DFT results

## layered LiCoO2, +3.6% uniaxial strain along [1-100]
PET-MAD-S 1.6+D3(BJ) (machine-learned potential) results
average lattice thermal conductivity at room temperature: 21.60 W m⁻¹ K⁻¹
basal-plane (⊥ c) lattice thermal conductivity at room temperature: 28.94 W m⁻¹ K⁻¹
lattice thermal conductivity in the c direction at room temperature: 6.911 W m⁻¹ K⁻¹
isotropic average of the lattice thermal conductivity tensor at room temperature in the absence of isotopic disorder: 21.96 W m⁻¹ K⁻¹
observed: unstrained LiCoO2 (R-3m): thermal conductivity 4 W/(m K) (polycrystal, 280 K, steady-state)

## L-Mg2NF, -1% biaxial strain in the (110) plane
PET-OMat-S (machine-learned potential) results
average lattice thermal conductivity at room temperature: 13.15 W m⁻¹ K⁻¹
basal-plane (⊥ c) lattice thermal conductivity at room temperature: 14.93 W m⁻¹ K⁻¹
lattice thermal conductivity in the c direction at room temperature: 9.606 W m⁻¹ K⁻¹
isotropic average of the lattice thermal conductivity tensor at room temperature in the absence of isotopic disorder: 13.40 W m⁻¹ K⁻¹

## β-cristobalite-type GeO2 in I-42d, +1% biaxial strain in the (001) plane
PET-OMat-S (machine-learned potential) results
average lattice thermal conductivity at room temperature: 16.06 W m⁻¹ K⁻¹
basal-plane (⊥ c) lattice thermal conductivity at room temperature: 17.89 W m⁻¹ K⁻¹
lattice thermal conductivity in the c direction at room temperature: 12.40 W m⁻¹ K⁻¹
isotropic average of the lattice thermal conductivity tensor at room temperature in the absence of isotopic disorder: 16.43 W m⁻¹ K⁻¹
observed: GeO2 (P42/mnm): thermal conductivity 52.9 W/(m K) (film, 1100 nm, along c, 300 K, time-domain thermoreflectance)

## Mg5ZnO6 in P-3m1, +1.5% biaxial strain in the (0001) plane
DFT (r2SCAN) results
average lattice thermal conductivity at room temperature: 12.68 W m⁻¹ K⁻¹
basal-plane (⊥ c) lattice thermal conductivity at room temperature: 15.06 W m⁻¹ K⁻¹
lattice thermal conductivity in the c direction at room temperature: 7.931 W m⁻¹ K⁻¹
isotropic average of the lattice thermal conductivity tensor at room temperature in the absence of isotopic disorder: 13.25 W m⁻¹ K⁻¹

## Sn3GeO8 in C2/m
PET-OMat-S (machine-learned potential) results
average lattice thermal conductivity at room temperature: 20.16 W m⁻¹ K⁻¹
isotropic average of the lattice thermal conductivity tensor at room temperature in the absence of isotopic disorder: 20.82 W m⁻¹ K⁻¹

## Rb2NaIrF6 in Fm-3m
DFT (r2SCAN) results
average lattice thermal conductivity at room temperature: 1.413 W m⁻¹ K⁻¹
isotropic average of the lattice thermal conductivity tensor at room temperature in the absence of isotopic disorder: 1.414 W m⁻¹ K⁻¹

## Mg3ZnO4 in Cmmm
DFT (r2SCAN) results
average lattice thermal conductivity at room temperature: 20.36 W m⁻¹ K⁻¹
isotropic average of the lattice thermal conductivity tensor at room temperature in the absence of isotopic disorder: 21.23 W m⁻¹ K⁻¹

## SrZnSi2N4 in I-4
DFT (r2SCAN) results
average lattice thermal conductivity at room temperature: 2.332 W m⁻¹ K⁻¹
basal-plane (⊥ c) lattice thermal conductivity at room temperature: 2.568 W m⁻¹ K⁻¹
lattice thermal conductivity in the c direction at room temperature: 1.858 W m⁻¹ K⁻¹
isotropic average of the lattice thermal conductivity tensor at room temperature in the absence of isotopic disorder: 2.346 W m⁻¹ K⁻¹

## LiBaAs in P6_3/mmc
DFT (r2SCAN) results
average lattice thermal conductivity at room temperature: 2.558 W m⁻¹ K⁻¹
basal-plane (⊥ c) lattice thermal conductivity at room temperature: 2.578 W m⁻¹ K⁻¹
lattice thermal conductivity in the c direction at room temperature: 2.520 W m⁻¹ K⁻¹
isotropic average of the lattice thermal conductivity tensor at room temperature in the absence of isotopic disorder: 2.579 W m⁻¹ K⁻¹

## RbPt2Se3 in R-3m
PET-OMat-S (machine-learned potential) results
average lattice thermal conductivity at room temperature: 1.635 W m⁻¹ K⁻¹
basal-plane (⊥ c) lattice thermal conductivity at room temperature: 2.290 W m⁻¹ K⁻¹
lattice thermal conductivity in the c direction at room temperature: 0.326 W m⁻¹ K⁻¹
isotropic average of the lattice thermal conductivity tensor at room temperature in the absence of isotopic disorder: 1.695 W m⁻¹ K⁻¹

## B2AsP in P-4m2
PET-OMat-S (machine-learned potential) results
average lattice thermal conductivity at room temperature: 340.7 W m⁻¹ K⁻¹
basal-plane (⊥ c) lattice thermal conductivity at room temperature: 371.1 W m⁻¹ K⁻¹
lattice thermal conductivity in the c direction at room temperature: 280.0 W m⁻¹ K⁻¹
isotropic average of the lattice thermal conductivity tensor at room temperature in the absence of isotopic disorder: 362.0 W m⁻¹ K⁻¹

## zinc blende SnSi
DFT (r2SCAN) results
average lattice thermal conductivity at room temperature: 81.88 W m⁻¹ K⁻¹
isotropic average of the lattice thermal conductivity tensor at room temperature in the absence of isotopic disorder: 107.3 W m⁻¹ K⁻¹

## zinc blende CdS in F-43m
DFT (PBEsol) results
average lattice thermal conductivity at room temperature: 16.01 W m⁻¹ K⁻¹
isotropic average of the lattice thermal conductivity tensor at room temperature in the absence of isotopic disorder: 16.93 W m⁻¹ K⁻¹
observed: CdS (hexagonal, P63mc): thermal conductivity 15.9 W/(m K) (single crystal, 298 K)

## GaAl2N3 in I-4m2, at 1.5 GPa
PET-OMat-S (machine-learned potential) results
average lattice thermal conductivity at room temperature: 111.1 W m⁻¹ K⁻¹
basal-plane (⊥ c) lattice thermal conductivity at room temperature: 130.8 W m⁻¹ K⁻¹
isotropic average of the lattice thermal conductivity tensor at room temperature in the absence of isotopic disorder: 116.5 W m⁻¹ K⁻¹

## Ba2ScAsO6 in Fm-3m
DFT (r2SCAN) results
remark: doubtful: two programs disagree under PBEsol
average lattice thermal conductivity at room temperature: 10.07 W m⁻¹ K⁻¹
isotropic average of the lattice thermal conductivity tensor at room temperature in the absence of isotopic disorder: 10.12 W m⁻¹ K⁻¹

## Ga2AlPAs2 in I-4m2, +1.6% biaxial strain in the (001) plane
PET-OMAD-S (machine-learned potential) results
average lattice thermal conductivity at room temperature: 30.56 W m⁻¹ K⁻¹
basal-plane (⊥ c) lattice thermal conductivity at room temperature: 34.56 W m⁻¹ K⁻¹
isotropic average of the lattice thermal conductivity tensor at room temperature in the absence of isotopic disorder: 31.16 W m⁻¹ K⁻¹